Na2Cs2OI2 (space group I4/mmm) by GGA-PBEsol => polycrystalline shear modulus in the Voigt-Reuss-Hill approximation 5.50 GPa, E_VRH 14.50 GPa, elastic constant C11 26.72 GPa, elastic constant C12 22.78 GPa, elastic constant C13 2.73 GPa, elastic constant C33 19.10 GPa
CdMg3O4 (space group Cmmm) by MACE-MPA-0 (machine-learned potential) => mean atomic volume 11 A^3/atom
MoTa2Zr (space group P4/mmm) by PET-OMat-S (machine-learned potential) (remark: without LO-TO splitting) => highest-frequency Γ mode without LO–TO splitting 203 1/cm
VMn2O4 (space group C2/m), keeping the Zn2VO4 lattice by MACE-MPA-0 (machine-learned potential) => lowest zone-center optical phonon frequency (negative if imaginary) 79.51 1/cm
LiInTe2 (space group P-3m1), at 6 GPa by MACE-MPA-0 (machine-learned potential) (remark: without LO-TO splitting) => highest-frequency Γ mode without LO–TO splitting 291 1/cm
BaMoO4 (space group I41/amd) by GGA-PBEsol (remark: without LO-TO splitting) => highest-frequency Γ mode without LO–TO splitting 911 1/cm [experimental value: BaMoO4 (I41/a): highest zone-centre phonon 892 cm⁻¹ (spontaneous Raman)]
BSF (space group P3m1) by rev-vdW-DF2 => lowest zone-center optical phonon frequency (negative if imaginary) 241.5 1/cm, directionally averaged lattice thermal conductivity κL at 300 K 22.90 W/m·K, κ_lat ⊥ c at 300 K 33.06 W/m·K, lattice thermal conductivity parallel to c (300 K) 2.573 W/m·K, mean phonon thermal conductivity κph at 300 K, excluding phonon-isotope scattering 23.34 W/m·K
Pt2Cs4S2TeSe (space group Cm) by GGA-PBEsol => K0 30 GPa
B5N3PAs (space group Imm2) by r²SCAN => lowest zone-center optical phonon frequency (negative if imaginary) 182.4 1/cm
BP (space group P6_3/mmc) by MS2 => formation energy 0.9 eV per atom [experimental value: BP (F-43m): formation enthalpy -115 kJ/mol (give or take 0.024, from β-rhombohedral boron and white phosphorus, at 298 K, by fluorine combustion calorimetry)]
CsYZnSe3 (space group Cmcm) by r²SCAN => lowest zone-center optical phonon frequency (negative if imaginary) 36.19 1/cm, directionally averaged lattice thermal conductivity κL at 300 K 1.421 W/m·K, mean phonon thermal conductivity κph at 300 K, excluding phonon-isotope scattering 1.436 W/m·K
Cu3Ni2Zr (space group P6/mmm) by r²SCAN => formation energy -0.2 eV per atom
In2Ga3Sb5 (space group I-4m2) by HISS+SOC => theoretical band-gap energy 0.5 eV [experimental value: Ga0.6In0.4Sb (alloy, F-43m): band gap 0.4 eV (polycrystal, 300 K, electrical and optical)]
NiRhLu2 (space group P4/mmm) by r²SCAN => mean atomic volume 18 A^3/atom
CuPt-ordered AlInP2 (space group R3m), uniaxial strain ε = -1% along [0001] by PBEsol0 => theoretical band-gap energy 2.7 eV [experimental value: Al0.5In0.5P (alloy, F-43m): smallest direct gap 2.69 eV (film, 5 K)]
Al2Ga2PAs3 (space group Fmm2), (001)-plane biaxial strain: +1.5% by GGA-PBEsol (remark: without LO-TO splitting) => highest-frequency Γ mode without LO–TO splitting 404 1/cm
HfHgLaAs3 (space group P2_1/m) by r²SCAN => mean density of states in a window of roughly ±0.4 eV centred on EF 0.223 states/eV per atom
In4Al3Sb3As4 (space group R3m) by MS1 (remark: doubtful: it includes the strain energy of another functional's geometry) => formation energy -0.3 eV per atom
Al2GaHf (space group Fmmm) by GGA-PBEsol => mean density of states in a window of roughly ±0.4 eV centred on EF 0.304 states/eV per atom
Ag2GaBSeS3 (space group P1) by r²SCAN => ρ 5.027 g/cc, average nearest-neighbor distance 2.154 Å, unit cell dimension a 5.598 Å, b lattice parameter 5.771 Å, cell length c 6.206 Å, mean shortest distance from S to any other atom 1.931 Å
Br (space group R-3m) by PET-MAD-S 1.6+D3(BJ) (machine-learned potential) => mean atomic volume 33 A^3/atom [experimental value: Br (Cmce): volume 33.99 Å³/atom (250 K, diffraction)]
BaSrWAlO6 (space group F-43m) by r²SCAN => mean density of states in a window of roughly ±0.4 eV centred on EF 0.447 states/eV per atom, highest zone-center phonon frequency of the computed cell 814.2 1/cm, mixing energy relative to Ba2WAlO6 and Sr2WAlO6 in the Fm-3m structure 9.112 meV atom⁻¹
Ni4TaHfSi4 (space group Cmmm) by MACE-MPA-0 (machine-learned potential) => speed of sound (shear waves, polycrystal) 2.869 km s⁻¹, elastic Debye temperature θD 404.1 K
CuCa2O3 (space group Immm), uniaxial strain ε = +1.5% along [001] by GGA-PBEsol => mean density of states in a window of roughly ±0.2 eV centred on EF 0.121 states/eV per atom, E_strain 1.752 meV atom⁻¹, stress along the uniaxial loading direction (positive for tension) 3.052 GPa